We ran HSE06@PBE on AlGa5P6(010) surface (space group Cm) (11.7 Å thin film) and found that its valence band maximum below the vacuum level is 5.84 eV. When the (001) surface of stishovite (SiO2) (space group P4_2/mnm) (6.7 Å thin film) is calculated with r2SCAN+D3(BJ)-ATM, the valence band maximum below the vacuum level is 7.16 eV. Experimentally, SiO2 (amorphous) has an ionisation energy of 9.4 eV. We ran PBEsol on a 2D sheet of orthorhombic GeS (space group Pnma) (layer count 2) and found that its valence band maximum below the vacuum level is 4.94 eV. Experiment gives GeS (orthorhombic (GeS-type, Pnma)) an ionisation energy of 5.7 eV (photoemission). We ran PBE on tetragonal GeO2(001) surface (4.3 Å thin film) and found that its valence band maximum below the vacuum level is 6.84 eV. We ran HSE03 on a (110) film of Mg2Pb (about 10 Å thick, with Sn for the outermost Pb) and found that its valence band maximum below the vacuum level is 3.70 eV. When ordered Ba0.5Sr0.5F2(11-20) surface (space group R-3m) (8.6 Å thin film) is calculated with HSE06@PBE, the valence band maximum below the vacuum level is 8.25 eV. When a 2D sheet of TiFeI6 (space group R3) (layer number N = 1) is calculated with rVV10, the valence band maximum below the vacuum level is 5.34 eV. We ran PBE+D3(BJ) on a 2D sheet of BiSbSe2Te (space group R3m) (layer count 3) and found that its valence band maximum below the vacuum level is 5.25 eV. We ran HSE06@PBE on Zn2As3I(001) surface (space group C2/c) (3.9 Å thin film) and found that its valence band maximum below the vacuum level is 5.43 eV. We ran PBEsol on ordered InP0.6As0.4(100) surface (space group I-4m2) (4.2 Å thin film) and found that its valence band maximum below the vacuum level is 5.22 eV. When In2GaPAs2(11-20) surface (space group P3m1) (8.3 Å thin film) is calculated with PBEsol, the valence band maximum below the vacuum level is 5.04 eV. We ran PBE on the (11-20) surface of MgCdTe2 (space group R3m) (9.3 Å film) and found that its valence band maximum below the vacuum level is 5.58 eV. When Ga2AlPAs2(010) surface (space group Cm) (7.9 Å thin film) is calculated with r2SCAN, the valence band maximum below the vacuum level is 5.50 eV. We ran HSE06 on Al3P2As(11-20) surface (space group P3m1) (9.8 Å thin film) and found that its valence band maximum below the vacuum level is 6.05 eV. We ran AM05 on ordered HgS0.5Te0.5(11-20) surface (space group R3m) (6.6 Å thin film) and found that its valence band maximum below the vacuum level is 5.06 eV. We ran HSEsol on the (11-20) surface of GaAlSbAs (space group R3m) (4.2 Å film) and found that its valence band maximum below the vacuum level is 5.69 eV. We ran PBE on the (11-20) surface of InGaS3 (space group R3c) (6.4 Å film) and found that its valence band maximum below the vacuum level is 6.05 eV. When the (100) surface of beta-Ga2O3 (space group C2/m) (6.1 Å film) is calculated with HSE06@PBE, the valence band maximum below the vacuum level is 8.41 eV. When a neutral Zr-on-Hf antisite (Zr_Hf) in a sheet of HfZrS2Te2 (36 atoms per supercell) is calculated with PBEsol (remark: doubtful), the valence band maximum below the vacuum level is 4.63 eV. When zinc-blende MgTe(110) surface (11.5 Å thin film) is calculated with LDA, the valence band maximum below the vacuum level is 5.98 eV. When a 2D sheet of BiSb3Te6 (space group Pm) (layer count 2) is calculated with PBE+D3, the valence band maximum below the vacuum level is 4.71 eV. We ran HSE06 on ordered Cd0.5Zn0.5Te(110) surface (space group I-42d) (4.4 Å thin film) and found that its valence band maximum below the vacuum level is 5.86 eV. When a sheet of PbHgSeTe (space group P63mc) (2 layers) is calculated with PBEsol+D3(BJ) (remark: doubtful), the valence band maximum below the vacuum level is 5.80 eV. We ran rVV10 on a 2D sheet of molysite (FeCl3) (space group R-3) (layer number N = 1) (remark: not the ground state) and found that its valence band maximum below the vacuum level is 7.26 eV. When the (100) surface of ZrHf3O8 (space group Cmmm) (10.3 Å film) is calculated with revPBE, the valence band maximum below the vacuum level is 6.75 eV. We ran PBEsol on the (111) surface of diamond cubic Si (space group Fd-3m) (12.6 Å film, hydrogen-capped) and found that its valence band maximum below the vacuum level is 4.74 eV. When Na3As-type Na3Sb(0001) surface (14.3 Å thin film) is calculated with PBE+D3, the valence band maximum below the vacuum level is 2.34 eV. In the lab, Na3Sb (P63/mmc) shows an ionisation energy of 3.1 eV (film, effective photoemission threshold of photocathode). When zinc-blende ZnS(110) surface (space group F-43m) (15.4 Å thin film) is calculated with PBE, the valence band maximum below the vacuum level is 6.08 eV. When the (110) surface of ZnS (F-43m) is measured, the ionisation energy is 7.5 eV ((110) face, photoemission). When Mg2PCl(11-20) surface (space group P-6m2) (11.2 Å thin film) is calculated with PBEsol, the valence band maximum below the vacuum level is 4.95 eV. When the (100) surface of BiSi2NbO8 (space group I-4m2) (6.9 Å film) is calculated with PBE, the valence band maximum below the vacuum level is 6.65 eV. When the (10-10) surface of Sc2InN3 (space group P-3m1) (11.2 Å film) is calculated with rev-vdW-DF2, the valence band maximum below the vacuum level is 3.94 eV. We ran MS2 on HfO2(100) surface (space group P4_2/nmc) (5.3 Å thin film) and found that its valence band maximum below the vacuum level is 4.54 eV.